DFT results

| crystal | space group | lab value | method | mean atomic volume [Å³ per atom] |
|---|---|---|---|---|
| Li2LuCu2Te4 | C2/m | - | r²SCAN+D4 | 24.0 |
| hexagonal YBeB (yttrium beryllium boride) | No. 187 | - | DFT (r2SCAN) | 14.2 |
| TiNi4H | Cmmm | - | DFT (r2SCAN) | 9.7 |
| PbSe2 | I4/mcm | - | r²SCAN+rVV10 | 26.8 |
| Nd2BiHfO4 | P4/mmm | - | DFT (r2SCAN) | 17.4 |
| trigonal Ta-Fe-Co compound TaFeCo$_{4}$ | No. 156 | - | DFT (r2SCAN) | 12.3 |
| orthorhombic Al$_{2}$Ba$_{10}$Mg$_{2}$O$_{30}$OsTa$_{2}$W$_{3}$ | No. 71 | - | r²SCAN+U | 13.1 |
| hexagonal WO$_{3}$ (tungsten trioxide) | No. 176 | WO3 (P21/c): volume 13.24 Å³/atom (diffraction) | hybrid DFT (HSE06) | 15.6 |
| TaBeB | P63/mmc | - | DFT (r2SCAN) | 9.9 |
| Fe2Ni3Pt3 | Im-3m | - | DFT (r2SCAN) | 12.9 |
| tetragonal Al$_{2}$GeTe | No. 122 | - | hybrid DFT (HSE06) | 26.8 |
| orthorhombic Ba$_{2}$ReO$_{5}$ (barium rhenium oxide) | No. 62 | volume 15.08 Å³/atom (diffraction) | DFT (r2SCAN) | 15.2 |
| monoclinic ZnSn$_{2}$Br$_{6}$ (zinc tin bromide) | No. 8 | - | DFT (r2SCAN) | 36.2 |
| rhombohedral Bi$_{3}$Sb$_{6}$Te | No. 160 | - | r²SCAN+rVV10 | 31.9 |
| monoclinic Se (selenium) | No. 13 | Se (P21/c): volume 29.81 Å³/atom (299 K, diffraction) | DFT (r2SCAN) | 30.6 |
| Se2O5 | P21/c | volume 15.85 Å³/atom (diffraction) | r²SCAN+D4 | 15.4 |
| LaRh3SiB | P-6m2 | - | DFT-LDA | 14.6 |
| orthorhombic Sc-Pt-Al compound ScPtAl$_{2}$ | No. 63 | - | DFT (r2SCAN) | 17.3 |
| tetragonal In-Bi compound In$_{5}$Bi$_{3}$ | No. 140 | - | r²SCAN+rVV10 | 28.2 |
| cubic La-Ni-Bi compound LaNiBi | No. 216 | - | DFT (r2SCAN) | 25.1 |
| orthorhombic B$_{4}$BeCr$_{3}$Si | No. 44 | - | DFT (PBEsol) | 8.2 |
| cubic TmTe (thulium monotelluride) | No. 225 | volume 31.95 Å³/atom (diffraction) | r²SCAN+rVV10 | 27.3 |
| monoclinic As$_{3}$GeIrOs | No. 6 | - | r²SCAN+rVV10 | 16.9 |
| tetragonal ScSeSi | No. 129 | - | DFT (PBEsol) | 18.0 |
| rhombohedral LuScO$_{3}$ (lutetium scandate) | No. 148 | - | DFT (r2SCAN) | 12.6 |
| tetragonal Cs$_{8}$Sb (cesium antimonide) | No. 87 | - | DFT (r2SCAN) | 100.5 |
| monoclinic CaV$_{2}$O$_{6}$ (calcium metavanadate) | No. 15 | - | r²SCAN+U | 16.0 |
| tetragonal MgTe$_{3}$ (magnesium telluride) | No. 131 | - | DFT (r2SCAN) | 37.5 |
| rhombohedral AlPSi$_{2}$ | No. 160 | - | hybrid DFT (HSE06) | 20.4 |
| tetragonal AgCdMg$_{4}$PtRh | No. 123 | - | DFT (r2SCAN) | 16.8 |
| trigonal Li$_{2}$HfAs$_{2}$ (lithium hafnium arsenide) | No. 164 | - | HSEsol | 17.9 |
| Na3BaCa3 | P-6m2 | - | DFT (r2SCAN) | 43.5 |